VWS4 (space group P-6m2) was studied in DFT (LDA) (remark: doubtful: it includes the strain energy of another functional's geometry), where its heat of formation equals -1.05 eV per atom.

Within HSE06@PBE, Ga7AlN8 (space group P3m1) (+2% biaxial strain in the (0001) plane) is found to have a calculated smallest direct gap of 3.131 eV.

Within DFT-PBEsol, Ge3C (space group P3m1) (under +3% shear between [1-100] and [0001]) is found to have a mean NN distance of 2.114 Å, a shortest Ge–neighbor distance in the first coordination shell of 1.980 Å and a maximum distance from Ge to its first-shell neighbors of 2.455 Å.

Within RPBE, bcc Fe (space group Im-3m) (2 GPa) is found to have an atomic volume of 11.6 Å³ per atom. In experiments on Fe (Im-3m) at ambient pressure, the volume is 11.78 Å³/atom (diffraction).

Mn6PbGe (space group P-6m2) was studied in DFT-PBEsol, where its atomic volume equals 12.8 Å³ per atom.

In2TeS (space group R-3m) (at 0.5 GPa) was studied in DFT-PBEsol, where its density of states within about 0.2 eV of the Fermi energy equals 0.463 states/eV per atom and its average Fermi velocity equals 7.638 10⁵ m/s.

Within DFT-PBEsol, Na2Cd3Te4 (space group P-43m) (at 1.5 GPa) (remark: doubtful) is found to have an average electronic part of the relative permittivity of 7.396.

Pb2HfTiO6 (space group I4mm) (5 GPa) was studied in DFT-r2SCAN, where its directionally averaged hole effective mass (harmonic mean) equals 0.508 m_e.

Within DFT-PBE, Pb2BiSbS6 (space group C2/m) is found to have a heat of formation of -0.20 eV per atom.

Within SevenNet-0 (machine-learned potential), Mn3Ir2Al3 (space group P-6m2) (ε_[0001] = +1%, uniaxial) is found to have an atomic volume of 15.6 Å³ per atom.

B2 LuAu (space group Pm-3m) (-3% biaxial strain in the (111) plane, other dimensions held) was studied in DFT-PBE, where its calculated E_gap equals 0.00 eV. In the lab, unstrained LuAu (CsCl type, Pm-3m) shows a band gap of 0 eV (a metal, no gap).

Within DFT-PBE, Ta2O5 (space group Pmm2) ((001)-plane biaxial strain: -1%) is found to have an E_strained − E_unstrained of 3.065 meV atom⁻¹ and a mean in-plane normal stress in the tension-positive convention of -3.593 GPa.

Within DFT-HSE06, NaBiSn2O6 (space group P4mm) is found to have a calculated smallest direct gap of 3.307 eV.

A two-dimensional crystal of MoS2 was studied in DFT-PBE, where its ionization potential equals 5.94 eV.

ordered Ta0.5Nb0.5Co2 (space group P-3m1) ((0001)-plane biaxial strain: +2%) was studied in DFT-PBE, where its ε⊥ (normal to the (0001) plane) equals -1.460 %.

Within r2SCAN+D3(BJ), wurtzite CdTe (space group P63mc) is found to have a VRH shear modulus G of 13.45 GPa, a Young's modulus E in the Hill approximation of 36.47 GPa, an elastic stiffness coefficient c11 of 60.87 GPa, an elastic stiffness coefficient c12 of 35.30 GPa and an elastic stiffness coefficient c13 of 28.55 GPa. Experiment gives CdTe (F-43m) a shear modulus of 14.2 GPa. Experiment gives CdTe (cubic, F-43m) a Young's modulus of 36.52 GPa.

Within Tersoff (force field), wurtzite BeO (space group P63mc) (ε_[11-20] = +2%, uniaxial) is found to have an atomic volume of 7.5 Å³ per atom. Experiment gives unstrained BeO (P63mc) a volume of 6.90 Å³/atom (diffraction).

Within DFT-PBE, CoIr2Si6 (space group P-3m1) (remark: doubtful: it includes the strain energy of another functional's geometry) is found to have a heat of formation of -0.46 eV per atom.

Within PET-OMat-S (machine-learned potential), Ac3Si (space group P63/mmc) (remark: without LO-TO splitting) is found to have a highest Γ-point phonon frequency of 163 cm^-1.

SrHfO3 (space group Pm-3m) (in the SrMoO3 lattice) was studied in DFT-PBE (remark: doubtful), where its elastic stiffness coefficient c11 equals 560.4 GPa, its VRH Poisson's ratio equals 0.292 and its longitudinal wave velocity of the polycrystalline aggregate equals 7.300 km s⁻¹. In the lab, unstrained SrHfO3 (orthorhombic perovskite, Pnma) shows a longitudinal speed of sound of 6118 m/s, or 6.118 km/s (ceramic, 298 K, 91% dense, ultrasonic pulse-echo).

Si2As2O (space group Cmc21) ((100)-plane biaxial strain: -1.5%) was studied in DFT-PBEsol, where its average electron effective mass equals 0.36 m_e.

Within PBE+D3, CdZn3S3Se (space group R3m) ((0001)-plane biaxial strain: +2%) is found to have a calculated smallest direct gap of 1.340 eV.

Within CHGNet 0.3.0+D3(BJ) (machine-learned potential), Zr2SnSiO8 (space group I-4m2) ((001)-plane biaxial strain: +2%) is found to have an E_strained − E_unstrained of 8.357 meV atom⁻¹ and a mean in-plane normal stress in the tension-positive convention of 5.218 GPa.

Within DFT-PBE, Cu4Mg4AsP3 (space group P-43m) is found to have a mass per unit volume of 4.218 g/cm3, a mean NN distance of 2.536 Å, a lattice constant a of 5.891 Å and a mean distance d_avg of the 10 nearest atoms from the Mg site of 2.788 Å.